Cu4NiIr (P4/mmm, tetragonal) by r²SCAN+rVV10 → density of states within about 0.4 eV of the Fermi energy 0.779 states/eV per atom
Hf4AsN2S (P-6m2) by DFT-PBEsol → density of states within about 0.2 eV of the Fermi energy 0.356 states/eV per atom, Hill shear modulus 109.6 GPa, Hill-averaged Young's modulus 277.3 GPa, elastic stiffness constant C11 301.3 GPa, elastic stiffness constant C12 122.1 GPa, elastic stiffness constant C13 148.6 GPa
villiaumite (NaF), +3% biaxial strain in the (111) plane by DFT (r2SCAN) → cell parameter a 4.636 Å, density 2.805 g/cm3, average distance from each atom to its closest neighbor 2.318 Å, minimum first-shell distance around F 2.318 Å, distance from F to its farthest first-shell neighbor 2.318 Å, ε_zz (z normal to the (111) plane) -2.580 % [experimental value: unstrained NaF (Fm-3m): a = 4.62 Å (298 K); unstrained NaF (villiaumite, cubic, Fm-3m): density 2.79 g/cm³]
V3Te2 (I4/mmm, tetragonal) by rVV10 → atomic volume 20.0 Å^3/atom
Sc2Cl2IBr3 (P1) by r²SCAN+D3(BJ) (remark: doubtful) → electron band mass 1.68 m_0
PtIrW2 (Pmm2, orthorhombic) by DFT-PBEsol → density of states within about 0.2 eV of the Fermi energy 0.474 states/eV per atom, average Fermi velocity 5.556 10⁵ m/s, Hill shear modulus 196.9 GPa, Hill-averaged Young's modulus 496.8 GPa, intraband plasma frequency ω_p (isotropic average) 5.415 eV, directionally averaged resistivity–mean free path product 10.36 10⁻¹⁶ Ω m²
Ca3STe2 (I4/mmm, tetragonal), on the lattice of Sr3STe2 by DFT (r2SCAN) → computed minimum vertical band gap 2.532 eV
Pt3PdNi4 (I4/mmm, tetragonal) by DFT-PBEsol → polycrystalline transverse sound velocity 2.581 km s⁻¹, Debye temperature from elastic wave velocities 367.9 K
GaNi2Pt (P4/mmm, tetragonal) by hybrid DFT (HSE06) (remark: without LO-TO splitting) → highest Γ-point phonon frequency 238 cm⁻¹
CuCaP (P63/mmc, hexagonal) by PET-MAD-S 1.6 (machine-learned potential) → minimum optical phonon frequency ω_min at the Γ point (imaginary modes negative) 104.1 cm⁻¹
Zn2Ni2Sr (Fmmm, orthorhombic) by AM05 → computed band gap 0.00 eV
SnFeMn2 (F-43m, cubic) by DFT (LDA) (remark: doubtful) → density of states within about 0.2 eV of the Fermi energy 0.485 states/eV per atom, average Fermi velocity 1.773 10⁵ m/s, degree of spin polarisation around E_F 69.51 %, largest atomic spin magnetic moment 2.468 μB
Cd3ZnAs4P4 (P1, triclinic) by DFT-PBEsol → incompressibility 51 GPa
W2O2I7Br (P1, triclinic) by r²SCAN+rVV10 → computed band gap 0.00 eV
SnCuSr (P4/nmm, tetragonal) by DFT-PBEsol → elastic stiffness constant C33 70.96 GPa, elastic stiffness constant C44 17.56 GPa, intraband plasma frequency ω_p (isotropic average) 3.943 eV, intraband plasma energy for polarisation parallel to the basal plane 4.695 eV, unscreened plasma frequency along c 1.601 eV, directionally averaged resistivity–mean free path product 17.86 10⁻¹⁶ Ω m²
B5N4As (I-4, tetragonal) by TASK (remark: doubtful) → electron band mass 0.34 m_0
AuBa (P63/mmc, hexagonal) by DFT-PBEsol → Debye temperature from elastic wave velocities 142.7 K
GaVO4 (Fd-3m) by r²SCAN+D3(BJ)-ATM (remark: without LO-TO splitting) → highest Γ-point phonon frequency 996 cm⁻¹
Zn3Be3S2Se4 (Cm, monoclinic) by HSE12s → computed band gap 3.64 eV
VHfSc2O (P4/mmm, tetragonal) by CHGNet 0.3.0 (machine-learned potential) (remark: not the ground state; without LO-TO splitting) → highest Γ-point phonon frequency 403 cm⁻¹
Sr2CaGaN3 (P4/mmm) by DFT-PBEsol → atomic volume 17.9 Å^3/atom
IrSn (Pnma), on the lattice of IrGe by BEEF-vdW → density of states within about 0.4 eV of the Fermi energy 0.506 states/eV per atom
GaInP2 (Cmmm, orthorhombic), at 3 GPa by hybrid DFT (HSE06) → computed band gap 1.85 eV [experimental value: GaInP2 (phase not stated): band gap 1.83 eV (p-type layer in tandem cell)]
Be2CdZn3Te6 (P3m1), +3% shear strain between [1-100] and [11-20] by DFT (r2SCAN) → average distance from each atom to its closest neighbor 2.565 Å, minimum first-shell distance around Zn 2.620 Å, distance from Zn to its farthest first-shell neighbor 2.639 Å
Ba4Sc4As3P (I4mm) by MACE-MPA-0 (machine-learned potential) → incompressibility 35 GPa
O1-NiO2 (P-3m1), +1.5% uniaxial strain along [1-100] by r²SCAN+D3(BJ) → atomic volume 9.8 Å^3/atom
Ru3CuAl2 (P3m1), on the lattice of Ag3CuAl2 by DFT (r2SCAN) → average distance from each atom to its closest neighbor 2.638 Å, average Ru-site bond length (12 nearest neighbors) 2.770 Å
CdGeN2 (R-3m, rhombohedral) by WC → computed band gap 0.00 eV
HfZr2Ni3 (P4/mmm) by DFT (LDA) → density of states within about 0.4 eV of the Fermi energy 1.089 states/eV per atom
ZnLi2Br3Cl (Cm, monoclinic) by DFT (r2SCAN) → ΔH_f -1.60 eV per atom
PbSn2Pd6Ca3 (C2/m, monoclinic) by DFT (r2SCAN) → polycrystalline longitudinal elastic wave velocity v_l 3.340 km s⁻¹, polycrystalline transverse sound velocity 1.904 km s⁻¹, Debye temperature from elastic wave velocities 227.1 K
TiZnSc2O6 (R-3, rhombohedral) by SevenNet-0 (machine-learned potential) → Hill shear modulus 60.70 GPa, Hill-averaged Young's modulus 159.4 GPa, elastic stiffness constant C11 260.2 GPa, elastic stiffness constant C12 137.8 GPa, elastic stiffness constant C13 74.31 GPa, elastic stiffness constant C33 209.6 GPa